Crystal  Symmetry  Functional  Remark  Result  measured
YSb5O14  P21  hybrid DFT (HSE06)  -  calculated direct band gap 2.62 eV  -
NiPSe  Pbcn, orthorhombic  r2SCAN+rVV10  -  calculated direct band gap 0.51 eV  -
CaAl3SiN5  P21  hybrid DFT (HSE06)  -  calculated direct band gap 5.16 eV  -
brizziite (sodium antimonate)  -  hybrid DFT (HSE06)  -  calculated direct band gap 4.86 eV; bandgap calculated with spin–orbit coupling (SOC) 4.69 eV  band gap = 3.6 eV (ilmenite)
LiAgTe  F4̄3m, cubic  HSEsol  -  calculated direct band gap 1.56 eV; bandgap calculated with spin–orbit coupling (SOC) 1.32 eV; mass per unit volume 5.80 g/cm^3; formation energy with respect to competing phases -12 meV per atom  -
Ca₂YAgTe₄  I4/mmm, tetragonal  hybrid DFT (HSE06)  -  calculated direct band gap 2.07 eV  -
CsTh₂I₅  P1̄, triclinic  r2SCANh  -  calculated direct band gap 0.80 eV; mass per unit volume 5.65 g/cm^3; formation energy with respect to competing phases 49 meV per atom  -
Ge₁₇Se₂  P4̄m2, tetragonal  hybrid DFT (HSE06)  -  calculated direct band gap 0.12 eV  -
LISe (LiInSe₂)  I4₁/amd, tetragonal  hybrid DFT (HSE06)  -  calculated direct band gap 1.77 eV; bandgap calculated with spin–orbit coupling (SOC) 1.11 eV  LiInSe2 (Pna21): band gap = 2.83 eV (300 K, UV-vis-NIR transmission), band gap = 2.85 eV
Ca3GeTe4  R3m  hybrid DFT (HSE06)  -  calculated direct band gap 1.49 eV; bandgap calculated with spin–orbit coupling (SOC) 1.46 eV  -
Ac₂TeS₂  P3̄m1, trigonal  hybrid DFT (HSE06)  -  calculated direct band gap 3.38 eV; bandgap calculated with spin–orbit coupling (SOC) 2.97 eV  -
Tm₇P₃S₆  P3̄1m, trigonal  hybrid DFT (HSE06)  4f levels left out  calculated direct band gap 2.12 eV  -